{"formula": "C₆H₁₆Cu₂N₂O₁₂", "sg": "No. 2", "xc": "r2SCAN+rVV10", "formation energy [eV per atom]": -0.82}
{"formula": "AgZn₂", "sg": "No. 8", "xc": "r2SCAN", "formation energy [eV per atom]": -0.03}
{"formula": "Fe₃(P₂O₇)₂", "sg": "No. 1", "xc": "r2SCAN+U", "formation energy [eV per atom]": -2.18}
{"formula": "Pd₈AuZn₂", "sg": "No. 12", "xc": "r2SCAN", "formation energy [eV per atom]": -0.28}
{"formula": "Ba₃Cu₂Al₂F₁₆", "sg": "No. 4", "xc": "r2SCAN+U", "formation energy [eV per atom]": -3.54}
{"formula": "K₂SrZn₃F₁₂", "sg": "No. 166", "xc": "r2SCAN", "formation energy [eV per atom]": -2.70}
{"formula": "BaHf₂N₃", "sg": "No. 71", "xc": "r2SCAN", "formation energy [eV per atom]": -1.65}
{"formula": "CaPb₂(BO₃)₂", "sg": "No. 12", "xc": "r2SCAN", "formation energy [eV per atom]": -2.29}
{"formula": "In₂HfF₆", "sg": "No. 164", "xc": "r2SCAN", "formation energy [eV per atom]": -3.07}
{"formula": "K₂LaCeS₄", "sg": "No. 10", "xc": "r2SCAN+rVV10", "formation energy [eV per atom]": -2.17}
{"formula": "K₃CoRh₂Se₆", "sg": "No. 12", "xc": "r2SCAN", "formation energy [eV per atom]": -0.81}
{"formula": "CsICl₃", "sg": "No. 139", "xc": "r2SCAN+rVV10", "formation energy [eV per atom]": -1.12}
{"formula": "PdSn4", "sg": "P4/nbm", "xc": "r2SCAN", "formation energy [eV per atom]": -0.13, "expt.": "PdSn4 (Ccce): formation enthalpy = -135 kJ/mol"}
{"formula": "CuNiRhS₄", "sg": "No. 74", "xc": "r2SCAN", "formation energy [eV per atom]": -0.51}
{"formula": "SrP₂O₆", "sg": "No. 14", "xc": "r2SCAN", "formation energy [eV per atom]": -2.73, "expt.": "SrP2O6 (phase not stated): formation enthalpy = -587.5 kcal/mol, or -2.831 eV/atom (derived from vapour pressure data, Knudsen effusion)"}
{"formula": "MgTa₂Rh₃", "sg": "No. 123", "xc": "r2SCAN", "formation energy [eV per atom]": -0.54}